[r2SCAN+U] rhombohedral Mn1 O3 Sc1 (R3): E_f = -2.91 eV atom⁻¹
[r2SCAN] La2Rh4As3P (P-4m2): E_f = -1.11 eV atom⁻¹
[r2SCAN] monoclinic Cr1 F4 Li2 (C2/m): largest local moment = 2.77 μ_B, spontaneous magnetization = 0.00 T, min(E_non-FM) − E_FM = -318 meV per magnetic atom
[r2SCAN+rVV10] monoclinic F4 Ge3 O4 (P2/m): K_0 = 79 GPa
[HSE06] monoclinic Ag3 F2 (C2/m): calculated band gap = 2.77 eV
[r2SCAN+rVV10] orthorhombic Cr2 O3 Sr1 (Cmmm): K_0 = 110 GPa
[r2SCAN+U fit to orders, Monte Carlo] tetragonal vanadium oxydifluoride (VOF2) (P4/nmm), transition: Néel: Néel point from a spin-model fit to magnetic orders = 53 K
[PBE] orthorhombic Ag3 O10 Sr1 Ta3 (Fmm2): atomic volume = 14.2 A^3/atom
[PBE] aurivilliusite (Hg2OI): magnetic moment = 0.00 μB per atom
[PBE] monoclinic Cl6 Cu1 Mn2 (C2/m): atomic volume = 26.5 A^3/atom
[r2SCAN] tetragonal Al11 Ti5 (P4mm): atomic volume = 15.7 A^3/atom
[r2SCAN+U] rhombohedral Ni1 O6 Sr2 U1 (R-3): theoretical density = 6.92 g/cm3, energy relative to the most stable decomposition products = 29 meV/atom
[PBE] tetragonal Ca1 Ir2 Si2 (I4/mmm): E_f = -0.93 eV atom⁻¹
[vdW-DF-cx] monoclinic Al2 Cl1 F1 O2 (P21/m): calculated band gap = 5.91 eV
[r2SCAN] orthorhombic Ca1 In4 Pd1 (Cmcm): magnetic moment = 0.00 μB per atom
[mBJ] orthorhombic Na2 Pt1 Se2 (Cmc21): calculated E_g (mBJ) = 1.59 eV
[HSE06] tetragonal Al1 Be2 Cu1 Se4 (I-42m): calculated band gap = 3.05 eV
[PET-MAD, harmonic (on a structure that the potential relaxed and DFT didn't)] triclinic Cl3 H1 O3 S2 (P1): lowest Γ-point optical phonon frequency from a machine-learned potential (negative if imaginary) = 39 cm⁻¹, maximum phonon frequency at Γ from a machine-learned interatomic potential (no NAC) = 2525 cm⁻¹, lowest cell-doubling zone-boundary phonon frequency (MLIP, imaginary modes shown as negative) = -19 cm⁻¹, MLIP minimum phonon frequency ω_min (negative if imaginary, otherwise 0) = -19 cm⁻¹, maximum phonon frequency (machine-learning potential) = 2526 cm⁻¹
[HSE06] trigonal potassium tellurite (K2TeO3) (P31m): E_f = -1.41 eV atom⁻¹
[r2SCAN+D4] orthorhombic UO2(OH)2·H2O (Pnc2): atomic volume = 11.4 A^3/atom
[r2SCAN] monoclinic Mg1 S6 Ta2 (C2/m): theoretical density = 5.85 g/cm3, energy relative to the most stable decomposition products = 61 meV/atom, cohesive energy E_c = 5.06 eV atom⁻¹
[r2SCAN+rVV10] orthorhombic Ca2 Cd1 S3 (Immm): atomic volume = 21.9 A^3/atom
[r2SCAN] rhombohedral C1 Ga1 Nb1 Ti1 (R-3m): atomic volume = 14.1 A^3/atom
[r2SCAN] tetragonal rubidium tetrafluoroborate (RbBF4) (I41/amd): atomic volume = 14.8 A^3/atom [experiment: RbBF4 (Pnma): volume = 15.61 Å³/atom (diffraction)]